According to SevenNet-l3i5 (machine-learned potential), Ge1 O6 Si2 (space group C2) ((001) biaxial strain, ε = +2.4%) has an energy relative to the unstrained structure of 3.404 meV/atom and a mean in-plane stress (negative in compression) of 1.642 GPa.
Experiment gives unstrained Au5Sn (R32) a band gap of 0 eV (a metal, no gap). At the RPBE level, Au5Sn (space group R32) (-1% uniaxial strain along [11-20]) shows a calculated bandgap of 0.0 eV.
At the PBE level, C2 Nb3 V1 (space group P3m1) (remark: without LO-TO splitting) shows a top zone-centre optical mode of 626 cm⁻¹.
At the MACE-MPA-0 (machine-learned potential) level, Ge1 O8 Si2 Sn1 (space group P3) (remark: without LO-TO splitting) shows a top zone-centre optical mode of 1115 cm⁻¹.
As measured, TiCrP (P-62m) has a volume of 12.96 Å³/atom (diffraction). At the LDA level, TiCrP (space group P-62m) shows an atomic volume of 12 Å³ per atom.
In the lab, Al2 Cu1 (I4/mcm) shows a volume of 14.96 Å³/atom (diffraction). At the PBEsol level, Al2 Cu1 (space group I4/mmm) shows an atomic volume of 14 Å³ per atom.
At the PET-OMAD-S (machine-learned potential) level, ordered Al₀.₇₅In₀.₂₅N (space group I4/mmm) shows an atomic volume of 10 Å³ per atom.
At the PBE+D3(BJ) level, Zn2NCl (space group P3m1) (remark: doubtful) shows a G_VRH of 16.66 GPa, a Hill-averaged Young's modulus of 44.84 GPa, a single-crystal elastic constant C11 of 128.6 GPa, a single-crystal elastic constant C12 of 71.37 GPa, a single-crystal elastic constant C13 of 12.94 GPa and a single-crystal elastic constant C33 of 53.81 GPa.